Crystal	Symmetry	System	Theory	Calculated bandgap [eV]	observed
N	Immm	-	HSE06+D3	9.6	N2 (Pa-3): optical gap = 8.5 eV (film, 6 K, VUV absorption)
IrCu3	C2/m	+2% biaxial strain in the (001) plane, other dimensions held	r2SCAN	0.0	-
BeHgZn2Se4	R3m, No. 160	-	HSEsol	1.2	-
CH3N3O2Se	P-1	+1.6% biaxial strain in the (010) plane	optB88-vdW	3.7	-
CrRu2ZnCd	Pmmn	on the lattice of CrRu2ZnGa	BEEF-vdW	0.0	-
HfNbSe2Te2	C2/m, No. 12	biaxially strained by +1% in the (100) plane	HSE06	0.0	-
Mg4Pd6SnPb	C2/m	-	HISS	0.0	-
Ge4SSe3	Pm	+2% uniaxial strain along [010], other dimensions held	r2SCAN+rVV10	1.3	GeS0.25Se0.75 (alloy, Pnma): band gap = 1.27 eV (nanostructure, diffuse reflectance)
LiGaSe2	Pccm	-	HSE06+D3(BJ)	2.5	LiGaSe2 (Pna21): band gap = 3.65 eV (single crystal, 298 K)
CoAu2CuBi2	C2/m, No. 12	-	LDA	0.0	-
ZrCoSi	Pnma	-1.2% biaxial strain in the (010) plane	optPBE-vdW	0.0	-
Ti5Pt3Ni2Ge5	C2, No. 5	P = 15 GPa	vdW-DF-cx	0.7	-
Mg8TiSi3O16	Pm, No. 6	-	DD-r2SCANH	8.3	-
Mg2Cd5Se2Te5	R3m	-	r2SCAN+rVV10	0.9	-
CsAcSe2	P6_3/mmc, No. 194	fixed CsAcTe2 cell	SCAN+rVV10	2.6	-
C2As2F12N2Te4	P21/c	at 0.5 GPa	HSE06+D3	2.2	-